* HfZr₂S₆ [C2/m], 2D form, number of layers: 1: rev-vdW-DF2 calculated bandgap energy 1.12 eV
* InGa₂N₃ [Cm]: HSE06@PBE calculated bandgap energy 1.57 eV
* dhcp Al [P63/mmc], (0001) surface, 4.6 Å film: PBE+D3 calculated bandgap energy 0.00 eV [observed: bulk Al (phase not stated): band gap = 0 eV (a metal, no gap)]
* monoclinic GaAlO3 [C2/m], (001) surface, 5.6 Å film: HSE06@PBE calculated bandgap energy 3.91 eV [observed: GaAlO3 (alloy, R-3c): band gap = 6.45 eV (film, XPS energy-loss onset)]
* TiIrO₃ [R3c]: LAK calculated bandgap energy 0.00 eV
* Ca₂AgZn(010) slab [Amm2], slab thickness = 8.1 Å: DFT (PBE) calculated bandgap energy 0.00 eV
* ZrSiO₄, (110) slab, thickness of about 9 Å, with substitution of the outermost O by Se: HSE06@PBE calculated bandgap energy 2.43 eV
* BiSeCl(001) slab [Pnma], slab thickness = 11.7 Å: DFT (PBE) calculated bandgap energy 1.68 eV